Ti₂Ru₃RhAl₂ (P4/mmm, tetragonal) ((001)-plane biaxial strain: +1%) was studied in r2SCAN meta-GGA, where its atomic volume equals 14 Å³/atom. Within vdW-DF, Cd₂SSe (R3̄m, rhombohedral) is found to have an atomic volume of 23 Å³/atom. Ag₂TaNbO₆ (R3, rhombohedral) ((0001)-plane biaxial strain: +1%) was studied in DFT (PBEsol), where its atomic volume equals 12 Å³/atom. Within DFT (PBE), FeB-type TiSi (+2% axial strain in the [100] direction) is found to have an atomic volume of 15 Å³/atom. HgZnTe₂ (P4̄m2, tetragonal) was studied in PET-OMat-S+D3(BJ) (machine-learned potential), where its atomic volume equals 31 Å³/atom. Within DFT (PBEsol), IrCoAl₄ (Cmmm, orthorhombic) (+1.5% axial strain in the [100] direction) is found to have an atomic volume of 16 Å³/atom. TlLi₃H₈N₄ (I4̄, tetragonal) was studied in PET-OMAD-S (machine-learned potential), where its atomic volume equals 10 Å³/atom. Within r2SCAN meta-GGA, Cs₂TaNbO₆ (Pmm2, orthorhombic) ((001)-plane biaxial strain: -3.6%) is found to have an atomic volume of 18 Å³/atom. Within DFT (PBE), YBaCuFeO₅ (P4mm, tetragonal) is found to have an atomic volume of 13 Å³/atom. CoPt2Ni (Pmmm) (+1.5% biaxial strain in the (100) plane) was studied in DFT (PBEsol), where its atomic volume equals 13 Å³/atom. Within DFT (PBEsol), willemite-II Si₃N₄ (at p = 3 GPa) is found to have an atomic volume of 10 Å³/atom. In the lab, Si3N4 (P63/m) at ambient pressure shows a volume of 10.42 Å³/atom (diffraction). TiVO₄ (I4̄m2, tetragonal) was studied in MACE-MPA-0 (machine-learned potential), where its atomic volume equals 12 Å³/atom. Within r2SCAN meta-GGA, Cu₃In (Pm3̄m, cubic) is found to have an atomic volume of 14 Å³/atom. HfNbTi2Si4 (Pmmm) was studied in DFT (PBE), where its atomic volume equals 16 Å³/atom. W₂Mo₅ (C2/m, monoclinic) (-0.5% axial strain in the [001] direction) was studied in EAM (force field), where its atomic volume equals 16 Å³/atom. Within DFT-LDA, B₂NP (R3m, rhombohedral) ((112̄0)-plane biaxial strain: +1.6%) is found to have an atomic volume of 9 Å³/atom. Within Tersoff (force field), wurtzite GaAs (P6₃mc, hexagonal) ((101̄0)-plane biaxial strain: -1%) is found to have an atomic volume of 22 Å³/atom. When unstrained GaAs (F-43m) is measured, the volume is 22.59 Å³/atom (diffraction). CoPd₂Au₂Cu (Pm, monoclinic) ((001)-plane biaxial strain: +2%) was studied in DFT (PBE), where its atomic volume equals 16 Å³/atom. Within GFN1-xTB (tight binding), SnZrNb₂S₈ (P3m1, trigonal) ((0001)-plane biaxial strain: +1.6%) (remark: doubtful: it relaxed to a cell whose proportions differ from the given one's by over 8%) is found to have an atomic volume of 18 Å³/atom. Within r2SCAN meta-GGA, TaNbCN (Pmm2, orthorhombic) ((010)-plane biaxial strain: +2.4%) is found to have an atomic volume of 12 Å³/atom. Within r2SCAN meta-GGA, Cd3S2Te (P3m1) is found to have an atomic volume of 28 Å³/atom. zinc-blende InP (F-43m) (+2% biaxial strain in the (001) plane) was studied in GFN1-xTB (tight binding), where its atomic volume equals 27 Å³/atom. Experiment gives unstrained InP (F-43m) a volume of 25.03 Å³/atom (diffraction). LaYAl₂O₆ (I4̄2m, tetragonal) was studied in DFT (PBE), where its atomic volume equals 11 Å³/atom. Mo₃WSi₈ (Immm, orthorhombic) ((010)-plane biaxial strain: +0.5%) was studied in DFT (PBE), where its atomic volume equals 14 Å³/atom.